Calculated properties

formula & symmetry & case & experiment & theory & remark & result \\
\hline
ordered In0.5Al0.5N & P3m1 & +1.5% axial strain in the [0001] direction & - & PBEsol & - & cell parameter a 3.295 Å; lattice parameter c 5.530 Å; ρ 5.422 g cm⁻³; mean nearest-neighbour distance 1.960 Å; minimum first-shell distance around In 2.102 Å; first-shell In bond distance (max.) 2.193 Å \\
MnNb2O6 & P42/mnm & -1.6% axial strain in the [110] direction & unstrained MnNb2O6 (Pbcn): volume = 11.73 Å³/atom (diffraction) & PBEsol & - & volume per atom 11.4 Å3/atom \\
Mg3F2Br4 & I4/mmm & - & - & GLLB-SC & - & hole effective mass mh* harmonically averaged over directions 1.461 m_e \\
PbSn3O4 & - & two-dimensional crystal & - & PBEsol & - & calculated direct band gap 2.738 eV \\
Hf3ZrO8 & P-42m & +2% biaxial strain in the (001) plane & - & PBEsol & - & E_strain 15.21 meV/atom; mean biaxial stress (tension positive) 11.29 GPa \\
hexagonal-diamond Ge & P63/mmc & -2.25% axial strain in the [11-20] direction & - & PBEsol & - & strain averaged over the two transverse directions 0.347 % \\
BiGaO3 & I4/mcm & - & - & MACE-MPA-0 (machine-learned potential) & - & minimum optical phonon frequency ω_min at the Γ point (imaginary modes negative) -177.5 cm⁻¹ \\
Si2CGe & R3m & - & - & PET-OMat-S (machine-learned potential) & - & volume per atom 15.3 Å3/atom \\
SbO & Pm-3m & - & - & PBEsol & - & bulk modulus 118 GPa \\
hexagonal Li3Sb & P63/mmc & - & - & PBEsol & - & εs 12.5 \\
β-InSe & - & (0001)-plane biaxial strain: -3% & unstrained InSe (hexagonal): hole mass = 0.5 m_e (in the basal plane) & PBE+D3 & - & hole effective mass mh* harmonically averaged over directions 0.223 m_e; E_strain 13.78 meV/atom; mean biaxial stress (tension positive) -2.529 GPa \\
W2TeO9 & P4/mmm & (001)-plane biaxial strain: +1% & - & PET-OMAD-S (machine-learned potential) & - & volume per atom 14.4 Å3/atom \\
TiFePtNi & Pmmm & - & - & r2SCAN+rVV10 & doubtful & density of states within about 0.2 eV of the Fermi energy 0.377 states/eV per atom; average Fermi velocity 3.710 10⁵ m/s; spin polarization around the Fermi energy -76.33 %; largest on-site spin moment 2.605 μ_B \\
LaAsP2 & C2/m & -3% biaxial strain in the (010) plane & - & PBE & - & density of states within about 0.2 eV of the Fermi energy 0.371 states/eV per atom; E_strain 16.08 meV/atom; mean biaxial stress (tension positive) -4.107 GPa \\
CrB-type ZrNi & - & (001) plane strained biaxially by -2.4%, remaining dimensions unchanged & - & r²SCAN & - & density of states within about 0.2 eV of the Fermi energy 0.550 states/eV per atom; average Fermi velocity 3.526 10⁵ m/s; E_strain 19.96 meV/atom; mean biaxial stress (tension positive) -8.281 GPa \\
ordered Hf0.25Ti0.75Si & P21/m & P21/m ordering, 30% unlike pairs & - & MACE-MPA-0 (machine-learned potential) & - & ΔEf -0.77 eV per atom \\
MgGeO3 & R-3 & constrained to the MgSiO3 lattice & unstrained MgGeO3 (R-3): highest zone-centre phonon = 719 cm⁻¹ (powder, 293 K, Raman spectroscopy) & PBE & without LO-TO splitting & highest optical phonon frequency at Γ 767 cm⁻¹ \\
HfGeSi2O8 & P3m1 & under 4.5 GPa pressure & - & r²SCAN & - & cell parameter a 5.484 Å; lattice parameter c 9.211 Å; ρ 3.013 g cm⁻³; mean nearest-neighbour distance 1.635 Å; minimum first-shell distance around O 1.585 Å; first-shell O bond distance (max.) 1.920 Å \\
In4Ga4SSe7 & P3m1 & (0001) plane strained biaxially by +1.5%, remaining dimensions unchanged & - & HSE06@PBE & - & calculated direct band gap 0.943 eV \\
CaIrS2O & Cmcm & under 7.5 GPa pressure & - & LAK & - & calculated Eg 0.00 eV \\
BaSnS2 & P21/c & +1% axial strain in the [010] direction & - & r2SCAN+rVV10 & - & hole effective mass mh* harmonically averaged over directions 0.487 m_e; E_strain 0.421 meV/atom; uniaxial stress (tension positive) 0.459 GPa \\
ScInAlN3 & C2/m & (100)-plane biaxial strain: -3.6% & - & WC & - & calculated Eg 2.13 eV \\
CdZn2S3 & P3m1 & -3% axial strain in the [11-20] direction & - & Stillinger-Weber (force field) & - & E_strain 5.377 meV/atom; uniaxial stress (tension positive) -2.449 GPa \\
Rb2LaLuS4 & C2/m & - & - & PBE & - & average nearest-neighbor distance at the 6-coordinate Rb site 3.368 Å \\
Ba3Hf3Al2As2 & P-4m2 & - & - & SevenNet-l3i5 (machine-learned potential) & without LO-TO splitting & highest optical phonon frequency at Γ 267 cm⁻¹ \\
Ca2SrTi3O9 & Amm2 & -4.5% axial strain in the [100] direction & - & PBE & - & hole effective mass mh* harmonically averaged over directions 1.302 m_e \\
ordered InCl0.5I0.5 & Amm2 & - & - & rVV10 & - & minimum optical phonon frequency ω_min at the Γ point (imaginary modes negative) -25.47 cm⁻¹ \\
CdI2-type SnSe2 & - & -0.75% axial strain in the [0001] direction & - & PBE+D3(BJ) & - & strain averaged over the two transverse directions 0.109 % \\
SbSe & P63/mmc & - & - & PBEsol & doubtful & density of states within about 0.2 eV of the Fermi energy 0.490 states/eV per atom; average Fermi velocity 7.524 10⁵ m/s \\
In4Se3S & P3m1 & P3m1 order with 0% unlike pairs & - & PBE+D3(BJ) & - & calculated Eg 0.41 eV \\
Au2AgCu & Fm-3m & - & - & PET-OMat-S (machine-learned potential) & - & minimum optical phonon frequency ω_min at the Γ point (imaginary modes negative) 84.15 cm⁻¹ \\
MgZnNF & P-6m2 & - & - & PBE+D3 & - & minimum optical phonon frequency ω_min at the Γ point (imaginary modes negative) 136.1 cm⁻¹ \\